Al<sub>4</sub>CaNi [Cmcm]
functional: r2SCAN
V/N: 17 Å³ per atom

Cu<sub>7</sub>Rh [Fm-3m]
functional: r2SCAN
V/N: 12 Å³ per atom

As<sub>16</sub>Cu<sub>16</sub>Mg<sub>15</sub>Sc [Pm], no spin
functional: r2SCAN
V/N: 16 Å³ per atom

LiNb<sub>8</sub>O<sub>14</sub> [Pmc2<sub>1</sub>]
functional: r2SCAN
V/N: 12 Å³ per atom

Pb2MgTeO6 [Fm-3m]
functional: r2SCAN+rVV10
V/N: 13 Å³ per atom
measured: volume = 12.72 Å³/atom (diffraction)

LiO<sub>8</sub>V<sub>3</sub> [P2<sub>1</sub>/m]
functional: r2SCAN
V/N: 11 Å³ per atom
measured: volume = 11.48 Å³/atom (diffraction)

Pr<sub>2</sub>Si<sub>4</sub>Tb<sub>3</sub> [Pnma]
functional: r2SCAN
V/N: 25 Å³ per atom

N<sub>5</sub>ScTi<sub>4</sub> [I4/m]
functional: r2SCAN
V/N: 10 Å³ per atom

V2Si2O7 [P-1]
functional: r2SCAN+U
V/N: 11 Å³ per atom

S<sub>2</sub>Sc<sub>4</sub>Se [R-3m]
functional: r2SCAN
V/N: 20 Å³ per atom

Ir<sub>6</sub>La<sub>4</sub>O<sub>19</sub> [I23], no spin
functional: r2SCAN
V/N: 13 Å³ per atom

NaS<sub>4</sub>Y [P4/nbm]
functional: r2SCAN+rVV10
V/N: 20 Å³ per atom

Mo<sub>3</sub>RbTe<sub>3</sub> [P6<sub>3</sub>/m]
functional: r2SCAN
V/N: 29 Å³ per atom

Th4Ge3Se [I4/mmm]
functional: r2SCAN+rVV10
V/N: 28 Å³ per atom

Cu<sub>2</sub>Gd<sub>2</sub>Tl [P4/mbm]
functional: r2SCAN
V/N: 22 Å³ per atom

Ag<sub>2</sub>CdSnTe<sub>4</sub> [I-42m]
functional: HSE06+D3
V/N: 32 Å³ per atom